First-principles data

Calculations on Ge substituting for Ga (4-fold site) in Pt3Ga7 [Im-3m] (1 in 28) with DFT-PBEsol yield an average DOS within approximately ±0.4 eV of the Fermi level of 0.226 states/eV per atom.
With DFT-PBEsol, we obtain for trigonal Ge2Si3Sn [P3m1] (remark: without LO-TO splitting) a maximum zone-center phonon frequency (no LO-TO splitting) of 442 cm-1.
Calculations on Co-site Al in rhombohedral Co3GePdSi3 [R3] (doped with 16.7% aluminum) with RPBE (remark: doubtful: the average over energy may be far from the value at the Fermi level itself, and can even change the other way) yield an average DOS within approximately ±0.4 eV of the Fermi level of 0.422 states/eV per atom.
Calculations on C15 Laves phase BaPd2 [Fd-3m] with RPBE yield an average DOS within approximately ±0.4 eV of the Fermi level of 0.302 states/eV per atom.
Calculations on orthorhombic AlAsK2NaP [Ima2] with DFT (r2SCAN) (remark: doubtful: it includes the strain energy of another functional's geometry) yield a heat of formation of -0.7 eV atom⁻¹.
With DFT-PBE, we obtain for orthorhombic AlGaN2 [Pmn2_1] a highest zone-center phonon frequency of the computed cell of 699.7 cm-1.
With HSE06@PBE, we obtain for the (11-20) trigonal N2SiZn surface [P3m1] (film 7.6 angstroms in thickness) an ionisation energy of 6.2 eV.
Calculations on the (11-20) trigonal AsIn2N surface [P3m1] (film 5.8 angstroms in thickness) with PBE+D3(BJ) (remark: doubtful: it includes the strain energy of another functional's geometry) yield a specific surface energy of 0.6 J/m².
With PET-MAD-S 1.6 (machine-learned potential), we obtain for orthorhombic AlGaIn6Te8 [Amm2] a heat of formation of -0.4 eV atom⁻¹.
Calculations on an ultrathin sheet of matlockite-type BiClO (number of layers: 1) with PBE+D4 yield a heat of formation of -1.4 eV atom⁻¹.
With DFT-PBEsol, we obtain for a neutral In vacancy in hexagonal AlGaIn2O6 [P-6m2] (30 atoms/cell) a total spin moment ms of the cell of 3 μB and a maximum site-projected spin moment of 0.301 μB.
Calculations on monoclinic AsNiSe3 [C2/m] with rev-vdW-DF2 yield a unit-cell parameter a of 6.515 angstrom, a unit cell dimension b of 11.10 angstrom, a c lattice constant of 6.160 angstrom, a density of 5.863 g/cm3, a mean nearest-neighbour distance of 2.441 angstrom and a conventional-cell β of 109.5 °.
Calculations on P-site Ge in monoclinic As2Ga2InP [Cm] (1-in-5 replacement) with WC (remark: doubtful: it includes the strain energy of another functional's geometry) yield a ΔE_sub of 1.3 eV.
With RPBE, we obtain for the (11-20) rhombohedral Cd5SSe4 surface [R3m] (film 4.3 angstroms in thickness) (remark: doubtful: it includes the strain energy of another functional's geometry) a specific surface energy of 0.2 J/m².
Calculations on cubic AsGa4P3 [P-43m] with GFN1-xTB (tight binding) yield a bulk modulus B of 66 GPa.
Calculations on an ultrathin sheet of rhombohedral BiGeSbTe4 [R3m] (2-layer) with DFT (r2SCAN) (remark: doubtful) yield a conduction band minimum below the vacuum level of 4.2 eV.
With MACE-MPA-0 (machine-learned potential), we obtain for the (001) alpha-PtTi surface (film 14.5 angstroms in thickness) a specific surface energy of 1.7 J/m².
Calculations on B substituting for C in HfZr2CN2 [P-3m1] (1 in 4) with MACE-MPA-0 (machine-learned potential) yield a ΔE_sub of 0.9 eV.
With DFT-PBE, we obtain for trigonal Al3CuPt [P3m1] a c33 of 286.3 GPa, a c44 of 69.24 GPa, a Poisson's ratio (Voigt–Reuss–Hill average) of 0.262, a longitudinal wave speed cL in a polycrystal of 5.527 km/s, a S-wave velocity of the polycrystalline material of 3.140 km/s and a Debye temperature (elastic) of 414.3 K.
Calculations on the (100) MnP-type GeNi surface (film 5.3 angstroms in thickness) with DFT-PBE yield an average DOS within approximately ±0.2 eV of the Fermi level of 0.522 states/eV per atom.
Calculations on the (010) B27 SiTi surface (film 11.0 angstroms in thickness) with DFT (LDA) yield a WF of 4.0 eV.
Calculations on the (11-20) trigonal AsGaInN surface [P3m1] (film 7.6 angstroms in thickness) with DFT (LDA) yield a conduction band minimum below the vacuum level of 4.9 eV.
With r2SCAN+D3(BJ), we obtain for an ultrathin sheet of monoclinic PS3Zn [C2/m] (number of layers: 1) an ionisation energy of 6.3 eV.
Calculations on monoclinic Ge2Hg3MgSe8 [C2] with optB88-vdW yield an electron effective mass m* of 0.06 m0.
Calculations on the (100) monoclinic Ga4NiZn surface [C2/m] (film 6.7 angstroms in thickness) with DFT (LDA) yield a WF of 4.5 eV.
Calculations on S-site Se (site 5 of 6) in trigonal MoS3TeW [P3m1] (1-in-18 replacement) with PET-MAD-S 1.6+D3(BJ) (machine-learned potential) yield a ΔE_sub of 0.4 eV.
With PBE+D3(BJ), we obtain for a sheet of W3MoS6Se2 [Cm] (2 layers) (remark: doubtful) an electron effective mass m* of 0.71 m0.
Calculations on a neutral S vacancy (next to 1 Ge) in monoclinic Ag2GeS3 [Cm] (supercell size: 36 atoms, reference: pure elements) with DFT-PBEsol yield an E_f of 1.2 eV.
With optB88-vdW, we obtain for hexagonal MoNiP2 [P6_3/mmc] (remark: doubtful: it includes the strain energy of another functional's geometry) a heat of formation of -0.5 eV atom⁻¹.
Calculations on the (10-10) hcp Hf surface (film 13.7 angstroms in thickness) with MACE-MPA-0 (machine-learned potential) yield a specific surface energy of 1.8 J/m².
Calculations on the (010) monoclinic Al3GaPSb3 surface [Cm] (film 10.6 angstroms in thickness) with DFT (r2SCAN) yield a calculated E_gap of 0.7 eV.
When GaSe (R3m) is measured, the band gap is 2.0 eV. Calculations on 3R-GaSe with rSCAN yield a calculated E_gap of 1.4 eV.